ordered GeS0.5Te0.5 (space group R3m)
functional: GLLB-SC
electron band mass: 0.32 m0

NaBr (space group Fm-3m), on the lattice of NaCl
functional: GGA-PBE
electron band mass: 0.30 m0

AgO2Sc (space group P6_3/mmc), constrained to the AgGaO2 lattice
functional: r²SCAN
electron band mass: 0.56 m0

In2N3Sc (space group P-3m1)
functional: LDA
electron band mass: 0.16 m0

BeTe (space group F-43m), uniaxially strained by +1% along [111]
functional: PBE+D3(BJ)
electron band mass: 0.29 m0

strontiofluorite (F2Sr), external pressure of 10 GPa
functional: GGA-PBE
electron band mass: 0.51 m0

ordered K0.75Na0.25I (space group Pm-3m)
functional: r²SCAN
electron band mass: 0.35 m0

CaTa2O6 (space group P-31m)
functional: WC
electron band mass: 1.32 m0

AlInN3Sc (space group P3m1)
functional: r²SCAN
electron band mass: 0.58 m0

layered LiNbO2, external pressure of 16 GPa
functional: GGA-PBEsol
electron band mass: 1.55 m0

AlGaN3Sc (space group P3m1)
functional: LDA
electron band mass: 0.45 m0

ordered Ga0.25Al0.75N (space group I-42m), ε_biax = -1.5% in the (100) plane
functional: GGA-PBEsol
remark: doubtful
electron band mass: 0.38 m0

CuAu-ordered In0.5Ga0.5P
functional: AM05
electron band mass: 0.09 m0
observed: In0.5Ga0.5P (alloy, F-43m): electron mass = 0.092 m_e (film, optically detected cyclotron resonance)

zircon-type HfO4Si, external pressure of 12 GPa
functional: GGA-PBE
remark: doubtful
electron band mass: 2.78 m0

wurtzite BAs (space group P63mc)
functional: WC
electron band mass: 0.33 m0

ordered Sc0.5Al0.5N (space group R-3m)
functional: LDA
electron band mass: 0.35 m0